DFT results

Bi2 Sn1 Sr2 in Cmc21; DFT-PBEsol; cell volume per atom: 35.1 Å³ per atom
NaBaOH in P4/nmm; revTPSS (remark: doubtful: it includes the strain energy of another functional's geometry); formation energy from the elements: -1.38 eV atom⁻¹
Au1 In1 Ni1 in F-43m; optB88-vdW; density of states N(E) averaged over approximately EF ± 0.2 eV: 0.568 states/eV per atom; average band velocity magnitude at EF: 7.037 10⁵ m/s
Br5 Cs2 K1 O1 Zr1 in I4mm; DFT-r2SCAN; theoretical band-gap energy: 3.22 eV
Hf1 N2 Y1 in R-3m; MS-PBEl; formation energy from the elements: -1.73 eV atom⁻¹
ordered Mg0.5Cd0.5PbN2 in I-4; TASK (remark: doubtful: so small a gap may close between the k-points); theoretical band-gap energy: 0.06 eV
TaNbBi2 in Pmm2, +2% biaxial strain in the (010) plane, other dimensions held; PET-MAD-S 1.6 (machine-learned potential) (remark: without LO-TO splitting); highest-frequency Γ mode without LO–TO splitting: 212 1/cm
Al1 Hf1 Ti6 in P-6m2; MACE-MPA-0 (machine-learned potential) (remark: without LO-TO splitting); highest-frequency Γ mode without LO–TO splitting: 221 1/cm
Bi1 In1 O3 in R3c; DFT-r2SCAN; cell volume per atom: 14.5 Å³ per atom; vs measured: Bi1 In1 O3 (Pna21): volume = 13.99 Å³/atom (diffraction)
Mg7ZnSi4 in P-43m; DFT-PBEsol; isotropic shear modulus μ (Hill approximation): 39.92 GPa; aggregate Young's modulus Y (VRH): 97.30 GPa; stiffness matrix element C11: 114.5 GPa; stiffness matrix element C12: 29.16 GPa; stiffness matrix element C44: 38.19 GPa; ν_VRH: 0.218
Cd2 Mg1 S2 Te1 in P3m1, 6 GPa; DFT-r2SCAN; lowest zone-center optical phonon frequency (negative if imaginary): 20.36 1/cm
IrRh in Pmmn; BEEF-vdW; cell volume per atom: 14.4 Å³ per atom